First-principles data

r²SCAN run on LiMgGa2 in P2/m (remark: doubtful) finished: average volume per atom = 16.9 Å^3/atom
SevenNet-l3i5 (machine-learned potential) run on Sr3Sn2O7 in I4/mmm finished: average volume per atom = 14.7 Å^3/atom; vs lab value: Sr3Sn2O7 (Cmcm): volume = 14.12 Å³/atom (diffraction)
SevenNet-l3i5 (machine-learned potential) run on Ru2FeSn in Fm-3m finished: average volume per atom = 14.8 Å^3/atom; vs lab value: volume = 14.91 Å³/atom (diffraction)
PBE run on Pb2TeS in P4/mmm, at p = 1 GPa finished: average volume per atom = 31.1 Å^3/atom
r²SCAN run on Sn3SSeTe in P3m1 finished: average volume per atom = 28.4 Å^3/atom
PBEsol run on Ag5NiSn2 in Pm finished: average volume per atom = 17.1 Å^3/atom
PBE run on SnSi3Ge4 in Amm2, at p = 2 GPa finished: average volume per atom = 23.2 Å^3/atom
r²SCAN run on SnGeSi2O8 in Cmm2, under biaxial strain of -3% in the (001) plane finished: average volume per atom = 8.8 Å^3/atom
PBE run on potassium hexachloropalladate(IV) in Fm-3m finished: average volume per atom = 27.4 Å^3/atom; vs lab value: volume = 24.86 Å³/atom (diffraction)
PBEsol run on Pb2SSe in P4/nmm, under uniaxial strain of -0.8% in the [001] direction finished: average volume per atom = 26.9 Å^3/atom
EAM (force field) run on TaWCo6 in P4/mmm, under biaxial strain of +1.6% in the (001) plane finished: average volume per atom = 12.3 Å^3/atom
PBE run on TaNbN2 in P3m1 finished: average volume per atom = 13.2 Å^3/atom
PBEsol run on Cu2InGaSe4 in I-4 finished: average volume per atom = 22.9 Å^3/atom
LDA run on TiPdSi2 in P2_1/m, under biaxial strain of -1.2% in the (100) plane finished: average volume per atom = 14.2 Å^3/atom
SevenNet-0 (machine-learned potential) run on Ge5S3Te2 in I4/mmm finished: average volume per atom = 23.4 Å^3/atom
MACE-MPA-0 (machine-learned potential) run on ScTaPt2Ga2 in Pmc2_1 finished: average volume per atom = 16.6 Å^3/atom
PBEsol run on SnGeSiO6 in P2 finished: average volume per atom = 17.5 Å^3/atom
PBEsol run on cubic strontium stannate, at p = 5 GPa finished: average volume per atom = 13.0 Å^3/atom; vs lab value: SrSnO3 (Pnma) at ambient pressure: volume = 13.13 Å³/atom (diffraction)
r²SCAN run on In2Bi in P6/mmm finished: average volume per atom = 29.0 Å^3/atom
PBE run on Pd5B in I4/mmm, under uniaxial strain of -2.4% in the [110] direction finished: average volume per atom = 14.2 Å^3/atom
PBE+D3(BJ) run on Ga4TeSeS2 in P3m1, under biaxial strain of -2% in the (0001) plane finished: average volume per atom = 23.7 Å^3/atom
PBEsol run on tiemannite (mercury selenide), at p = 1 GPa finished: average volume per atom = 28.3 Å^3/atom; vs lab value: HgSe (F-43m) at ambient pressure: volume = 28.07 Å³/atom (diffraction)
PBEsol run on CuZnH3 in Pm-3m, at p = 12 GPa finished: average volume per atom = 7.4 Å^3/atom
MACE-MPA-0 (machine-learned potential) run on Au4GaAl7 in R3m finished: average volume per atom = 18.7 Å^3/atom
PBEsol run on Co3Cu3Sn2 in R3m finished: average volume per atom = 13.0 Å^3/atom
PBEsol run on Ge2Si in Imm2, at p = 4 GPa finished: average volume per atom = 20.7 Å^3/atom
MACE-MPA-0 (machine-learned potential) run on ErCuAs2 in P4/nmm (remark: not the ground state) finished: average volume per atom = 18.5 Å^3/atom; vs lab value: volume = 18.30 Å³/atom (293 K, diffraction)
r²SCAN run on Ru4PdNi3Si4 in Pm, under uniaxial strain of +1% in the [010] direction finished: average volume per atom = 12.4 Å^3/atom
SevenNet-0+D3(BJ) (machine-learned potential) run on HfTi2VO8 in Cm, under biaxial strain of -1.5% in the (001) plane finished: average volume per atom = 12.4 Å^3/atom
PET-OMat-S (machine-learned potential) run on WNbAl10 in P312, under uniaxial strain of -3% in the [0001] direction finished: average volume per atom = 15.6 Å^3/atom
Stillinger-Weber (force field) run on Cd2SSe in P3m1, under uniaxial strain of +2% in the [0001] direction finished: average volume per atom = 26.5 Å^3/atom
EAM (force field) run on Ni2Cu3 in C2/m, under biaxial strain of -1.2% in the (001) plane finished: average volume per atom = 11.5 Å^3/atom